[Boltzmann equation in r²SCAN] C1 N4 Sr4 (space group No. 62): mean relative phonon linewidth at room temperature (r2SCAN) = 9.9 %
[HSE] Bi2 O6 S1 (space group No. 15): total magnetic moment per atom = 0.00 μ_B/atom
[r²SCAN] AgZnGaTe3 (space group P-4): ε_∞ (r2SCAN) = 9.46
[Meep, on r²SCAN] Ga16 Ir7 Ti6 (space group No. 225): 365 nm extinction ratio as a wire-grid polarizer = 23.0 dB, wire-grid polarizer transmittance at 365 nm = 65 %
[r²SCAN] C1 Ge1 Zr3 (space group No. 63): total magnetic moment per atom = 0.00 μ_B/atom
[r²SCAN+rVV10] Bi1 La4 Pt2 (space group No. 63): width of the energy window where the principal components of Re ε differ in sign = 0.00 eV, CIELAB chroma = 6, L* value = 69.6, a* (redness/greenness) = 5, yellowness (b*) = 1, smallest eigenvalue of the plasma frequency tensor = 1.77 eV
[r²SCAN] B1 C1 Sc1 (space group No. 63): average volume per atom = 10.8 Å^3/atom
[r²SCAN] Sc5Se3 (space group Pnma): D_calc = 4.89 g cm⁻³, energy relative to competing phases = 134 meV atom⁻¹, crystal binding energy relative to isolated atoms = 4.71 eV/atom, density of states at the Fermi level = 0.65 per eV per atom
[r²SCAN] KTl(CN)4 (space group I41/a): average volume per atom = 20.7 Å^3/atom; vs measured: volume 21.34 Å³/atom (295 K, diffraction)
[r²SCAN] C1 O1 Ti4 (space group No. 109): electrical resistivity due to phonon scattering at room temperature in the direction of highest conductivity (r²SCAN plus any spin-orbit coupling correction) = 23.12 μΩ-cm
[r²SCAN] Gd5 Te7 (space group No. 12), (101) slab: electron work function = 4.13 eV
[Boltzmann equation in r²SCAN] Cd1 S4 Zn3 (space group No. 215): coherence fraction κ_C/(κ_P + κ_C) at room temperature from r2SCAN BTE calculations = 1.22 %, highest-to-lowest directional ratio of lattice thermal conductivity κ_l at room temperature obtained by solving the BTE with r2SCAN force constants = 1.00, lattice thermal conductivity along the least conductive direction at room temperature (BTE, r2SCAN) = 14.98 W m-1 K-1, mean relative phonon linewidth at room temperature (r2SCAN) = 1.5 %, κ_l,avg (300 K, phonon BTE, r2SCAN) = 14.98 W m-1 K-1
[an index that was given by hand] Bi3 Ca3 Pt2 (space group No. 63), gap: HSE06 (remark: with an index that was given by hand): mask-induced best-focus difference between two pitches = 12.8 nm, thickness giving an optical density (OD) of 3 at a wavelength of 193 nm = 54 nm, dense L/S contrast of the mask = 92.8 %, thin-film refractive index (n) at λ = 193 nm = 1.07, Im(ñ) of the film at 193 nm = 2.08
[rev-vdW-DF2] Ti2Ge (space group P63/mmc): total magnetic moment per atom = 0.00 μ_B/atom
[r²SCAN] Al1 B8 Nb3 (space group No. 191): calculated band gap E_g = 0.00 eV
[r²SCAN] Mn3Fe (space group Immm): D_calc = 7.28 g cm⁻³, energy relative to competing phases = 47 meV atom⁻¹, crystal binding energy relative to isolated atoms = 3.54 eV/atom, density of states at the Fermi level = 0.76 per eV per atom
[Meep, on r²SCAN] As1 Mn1 Ni6 (space group No. 123): 193 nm extinction ratio as a wire-grid polarizer = 17.6 dB, wire-grid polarizer transmittance at 193 nm = 28 %
[r²SCAN] Tc1 Zn3 Zr4 (space group No. 229): rms Fermi velocity = 3.49 10⁵ m/s, unscreened plasma frequency along a = 3.27 eV, plasma frequency along the b axis = 3.27 eV, unscreened plasma frequency along c = 3.27 eV
[PBE0] Lu1 O6 Ta1 Ti1 (space group No. 14): average volume per atom = 11.5 Å^3/atom
[r²SCAN+U+rVV10] Ca3 Mo2 O7 (space group No. 9): maximum on-site magnetic moment = 1.04 μ_B, net magnetization = 0.00 T, energetic preference for ferromagnetism over the lowest-lying alternative ordering = -41 meV per magnetic atom
[DD-r²SCANH with spin-orbit coupling] Al3 Os1 (space group No. 136): calculated band gap E_g = 0.85 eV
[r²SCAN+rVV10] Al1 Ga1 N2 (space group No. 33): D_calc = 4.78 g cm⁻³, energy relative to competing phases = 2 meV atom⁻¹, crystal binding energy relative to isolated atoms = 5.29 eV/atom
[r²SCAN] MgAl2S4 (space group Fd-3m): D_calc = 2.61 g cm⁻³, energy relative to competing phases = 18 meV atom⁻¹, crystal binding energy relative to isolated atoms = 4.34 eV/atom
[r²SCAN+rVV10] Ag1 Cu1 Si1 Te4 Zn1 (space group No. 82): modulus of elasticity in shear = 22 GPa, Young's modulus = 59 GPa